formula; space group; system; measured; method; remark; volume per atom [Å3/atom]
B1 CsCl; -; -; volume = 43.24 Å³/atom (diffraction); DFT (r2SCAN); -; 42.9
Ba3VRh2O9; P63/mmc; -; -; PBE+U; -; 13.4
NiPdGe2; Pmn21; -3% biaxial strain in the (001) plane; -; DFT (PBEsol); -; 14.2
Ga3AlO6; R3; -0.8% biaxial strain in the (0001) plane; -; DFT (PBEsol); -; 9.3
Hg2TeS; R-3m; -; -; DFT (PBEsol); -; 23.8
cubic Laves phase NaAu2; -; uniaxial strain ∥ [110]: +1.5%; unstrained NaAu2 (Fd-3m): volume = 20.16 Å³/atom (diffraction); DFT (PBE); -; 20.9
PbSrTi2O6 (lead strontium titanium oxide); P4/mmm; -; -; MACE-MPA-0 (machine-learned potential); -; 12.4
BaSrTi2O6 (barium strontium titanium oxide); P4/mmm; uniaxial strain ∥ [001]: +0.75%; -; rigid-ion Morse (force field); -; 12.5
InBAsSb; Pmm2; biaxially strained by +0.5% in the (001) plane; -; PET-MAD-S 1.6 (machine-learned potential); doubtful: it relaxed to a cell whose proportions differ from the given one's by over 8%; 22.7
NaBiO2 (sodium bismuth oxide); R-3m; -; NaBiO2 (C2/c): volume = 15.60 Å³/atom (diffraction); SevenNet-l3i5 (machine-learned potential); -; 15.5
TaRu3O8; Cmmm; -; -; MACE-MPA-0 (machine-learned potential); -; 11.2
MnCaSSe; Cm; -; -; DFT (PBEsol); -; 20.6
RbPb2I5; I4/mcm; -; -; DFT (PBEsol); -; 38.0
GaLi4BSb2; R-3m; at 6 GPa; -; PET-MAD-S 1.6 (machine-learned potential); -; 15.3
Cu-Sn-In compound Cu4SnIn; F-43m; at 8 GPa; -; BLYP; -; 15.5
HfZr2O6 (hafnium zirconium oxide); P-3m1; -; -; DFT (PBE); -; 11.1
Hf-Zr-Mn compound Hf4Zr3Mn; Pmm2; -; -; DFT (PBE); -; 21.8
rock-salt HfN; Fm-3m; -; volume = 11.53 Å³/atom (diffraction); PET-OMAD-S (machine-learned potential); -; 11.4
Zn3Bi; I4/mmm; -; -; DFT (r2SCAN); -; 19.7
Ge3C; P3m1; -; -; PET-OMAD-S (machine-learned potential); -; 16.8
MgSnO2 (magnesium tin oxide); P4_2mc; -; -; DFT (r2SCAN); -; 17.8
Ge4SSe2Te; Pm; biaxially strained by +1% in the (001) plane; -; rev-vdW-DF2; -; 24.7
Sm2Cr3Ge5 (samarium chromium germanide); C2/c; -; -; DFT (PBE); -; 18.3
CdSnO2 (cadmium tin oxide); P4mm; -; -; rev-vdW-DF2; -; 17.4
BaSr2O3; P-3m1; P-3m1 order with 33% unlike pairs; -; SevenNet-l3i5 (machine-learned potential); -; 19.0
RbO (rubidium oxide); Fm-3m; -; -; MACE-MPA-0 (machine-learned potential); -; 26.6
Zn2SSe; P-4m2; +0.75% biaxial strain in the (001) plane; -; LAK; doubtful: the cell isn't fully relaxed; 22.1
MoWTe4; P-3m1; -; -; rev-vdW-DF2; -; 25.6
Hg5S3Se2; Cm; -; -; Stillinger-Weber (force field); -; 26.3
B1 ScAs; -; biaxially strained by +2% in the (001) plane; unstrained ScAs (Fm-3m): volume = 20.39 Å³/atom (diffraction); PET-OMat-S (machine-learned potential); -; 21.4
Ti-Ta-Nb-Ru compound TiTaNbRu3; Amm2; -; -; DFT (r2SCAN); -; 15.3
InGaAlP3; Imm2; -; -; PET-OMat-S (machine-learned potential); -; 22.6